{"compound": "Cu3AsS4", "space_group": "Pmn21", "method": "HISS", "band gap calculated with HISS [eV]": 1.39, "calculated HISS minimum direct gap minus fundamental gap [eV]": 0.02, "experiment": "band gap = 1.28 eV (powder, diffuse reflectance absorption edge)"}
{"compound": "SiC4N4H10", "space_group": "C2/c, #15", "method": "HISS", "band gap calculated with HISS [eV]": 5.18, "calculated HISS minimum direct gap minus fundamental gap [eV]": 0.00}